DFT results

GGA-PBEsol run on AsCl5Fr2O in I4mm finished: C44 = 6.98 GPa, max. Γ phonon freq. (computed cell) = 848.7 cm-1, Hill-averaged Poisson ratio = 0.288, speed of sound (longitudinal, polycrystalline) = 2.061 km/s, transverse sound velocity v_t of the polycrystalline aggregate = 1.124 km/s, Debye temperature (elastic) = 120.5 K
r²SCAN run on MgZnAl4O8 in R3m finished: ΔE_f = -3.03 eV/atom
PET-MAD-S 1.6 (machine-learned potential) run on LiAlSe2 in P-4m2 finished: C44 = 22.87 GPa, Hill-averaged Poisson ratio = 0.277, speed of sound (longitudinal, polycrystalline) = 4.504 km/s, transverse sound velocity v_t of the polycrystalline aggregate = 2.501 km/s, Debye temperature (elastic) = 291.9 K
RPA@PBEsol run on Co2NbTi in Fm-3m (remark: doubtful: it includes the strain energy of another functional's geometry) finished: ΔE_f = -0.16 eV/atom
MVS run on Cd2Mg2SeTe3 in Fmm2 finished: reciprocal of the direction-averaged inverse hole effective mass = 0.449 m_0
vdW-DF3-opt2 run on CdMgPd3Si in R3m, uniaxial strain ∥ [1-100]: -0.8% finished: density of states within about 0.2 eV of the Fermi energy = 0.215 states/eV per atom, energy difference ΔE with respect to the unstrained lattice = 0.537 meV atom⁻¹, σ_uniaxial (tensile > 0) = -1.190 GPa
r2SCAN+D3(BJ) run on ordered In0.5Ga0.5Te in R3m finished: atomic volume = 33.1 A^3/atom
rVV10 run on orthorhombic Sb2Se3 finished: atomic volume = 28.9 A^3/atom [experimental value: volume 26.92 Å³/atom (diffraction)]
PBEsol+SOC run on AuLaSnZn2 in Imm2 finished: density of states within about 0.2 eV of the Fermi energy = 0.368 states/eV per atom
r²SCAN run on Al4Ge2La3 in P-62m finished: ρ = 5.352 g/cc, ⟨d_NN⟩ = 2.880 Å, lattice parameter along the a axis = 7.369 Å, unit cell dimension c = 4.420 Å, ⟨d⟩ from the La site to its 11 NNs = 3.286 Å
MACE-MPA-0 (machine-learned potential) run on GaInS2Te2Zn in P1 finished: transverse sound velocity v_t of the polycrystalline aggregate = 1.984 km/s, Debye temperature (elastic) = 215.5 K
HSE run on AuOsRuSc3 in I4/mmm finished: speed of sound (longitudinal, polycrystalline) = 4.968 km/s, transverse sound velocity v_t of the polycrystalline aggregate = 2.758 km/s, Debye temperature (elastic) = 354.0 K
rVV10 run on SiSH2 in Cm (remark: without LO-TO splitting) finished: top zone-centre optical mode = 4266 cm-1
GGA-PBEsol run on Al4CdMgO8 in F-43m finished: lowest q = 0 optical phonon frequency ν_opt (minus sign if imaginary) = 161.2 cm-1, average ε_∞ = 3.427, direction-averaged n(0) = 1.851, refractive index difference n_e − n_o = 0.000
PET-MAD-S 1.6 (machine-learned potential) run on WCo in Pmma, -0.75% biaxial strain in the (001) plane (remark: without LO-TO splitting) finished: top zone-centre optical mode = 270 cm-1
PET-OMAD-S (machine-learned potential) run on Cd2Rb2SnTe4 in C2/m finished: atomic volume = 35.1 A^3/atom